First-principles data

Compound & Space group & Theory & Volume in a learned potential, at its own relaxed structure [Å³ per atom] & Formation energy in a learned potential, at its own relaxed structures [eV per atom] & Energy above rivals in a learned potential, at its own relaxed structures [meV per atom] & experiment \\
\hline
LiLaC2O6 & C2 & the learned potential PET-MAD, at its own relaxed structure and not DFT's & 11.42 & -2.285 & 66 & - \\
monoclinic BaN4 & P21/m, No. 11 & the learned potential PET-MAD, at its own relaxed structure and not DFT's & 16.38 & -0.390 & 22 & - \\
tetragonal ZnBaSb2O5 & P-4, No. 81 & the learned potential PET-MAD, at its own relaxed structure and not DFT's & 18.42 & -1.773 & 132 & - \\
trigonal Mo3HfO8 & P3m1, No. 156 & the learned potential PET-MAD, at its own relaxed structure and not DFT's & 11.49 & -2.498 & 38 & - \\
orthorhombic Ga & Immm, No. 71 & the learned potential PET-MAD, at its own relaxed structure and not DFT's & 19.95 & 0.015 & 15 & Ga (Cmcm): volume = 18.68 Å³/atom (257 K, diffraction) \\
monoclinic IrBaTe3 & C2/m, No. 12 & the learned potential PET-MAD, at its own relaxed structure and not DFT's & 36.80 & -0.604 & 475 & - \\
tetragonal Ga2Mn & P4/mmm, No. 123 & the learned potential PET-OMATPES, at its own relaxed structure and not DFT's & 15.16 & -0.203 & 10 & - \\
rhombohedral TaF3 & R-3m, No. 166 & the learned potential PET-MAD, at its own relaxed structure and not DFT's & 16.93 & -2.581 & 556 & - \\
tetragonal AuMg2 & P4/nmm, No. 129 & the learned potential PET-MAD, at its own relaxed structure and not DFT's & 19.85 & -0.451 & 70 & AuMg2 (Pnma): volume = 19.01 Å³/atom (diffraction) \\
triclinic MoHfZnO6 & P-1, No. 2 & the learned potential PET-MAD, at its own relaxed structure and not DFT's & 11.51 & -2.491 & 104 & - \\
orthorhombic Cr2Si & Pmmm, No. 47 & the learned potential PET-OMATPES, at its own relaxed structure and not DFT's & 11.37 & -0.197 & 137 & - \\
rhombohedral Cu4MnC2S2 & R-3m, No. 166 & the learned potential PET-OMATPES, at its own relaxed structure and not DFT's & 13.37 & 0.027 & 350 & - \\
monoclinic Ca2C3 & C2/m, No. 12 & the learned potential PET-MAD, at its own relaxed structure and not DFT's & 14.60 & -0.277 & -136 & - \\
tetragonal In5ScS4 & I-4, No. 82 & the learned potential PET-MAD, at its own relaxed structure and not DFT's & 27.51 & -0.700 & 201 & - \\
triclinic MoGa2O6 & P-1, No. 2 & the learned potential PET-MAD, at its own relaxed structure and not DFT's & 11.59 & -2.022 & 57 & - \\
Ti5As3 & P4/nmm & the learned potential PET-MAD, at its own relaxed structure and not DFT's & 16.39 & -0.946 & 92 & - \\
monoclinic Cu5Zr3 & P21, No. 4 & the learned potential PET-MAD, at its own relaxed structure and not DFT's & 15.88 & -0.124 & 61 & - \\
tetragonal Cu2BaO & P4/nmm, No. 129 & the learned potential PET-MAD, at its own relaxed structure and not DFT's & 16.92 & -1.282 & 114 & - \\
orthorhombic Ag4Sc3Ge4 & Immm, No. 71 & the learned potential PET-MAD, at its own relaxed structure and not DFT's & 18.56 & -0.403 & 94 & - \\
triclinic Ta6Si5 & P-1, No. 2 & the learned potential PET-MAD, at its own relaxed structure and not DFT's & 15.97 & -0.482 & 127 & - \\
orthorhombic Al4NiMg & Pmma, No. 51 & the learned potential PET-OMATPES, at its own relaxed structure and not DFT's & 16.07 & -0.280 & -4 & - \\
orthorhombic Bi2O3 & Pnma, No. 62 & the learned potential PET-MAD, at its own relaxed structure and not DFT's & 18.07 & -1.247 & 36 & Bi2O3 (P-421c): volume = 16.88 Å³/atom (diffraction); Bi2O3 (monoclinic, P21/c): formation enthalpy = -574 kJ/mol (298 K) \\
triclinic Ta2MnMgSe6 & P1, No. 1 & the learned potential PET-OMATPES, at its own relaxed structure and not DFT's & 22.77 & -1.013 & 40 & - \\
orthorhombic La2BN3 & Cmcm, No. 63 & the learned potential PET-MAD, at its own relaxed structure and not DFT's & 13.98 & -1.491 & 95 & - \\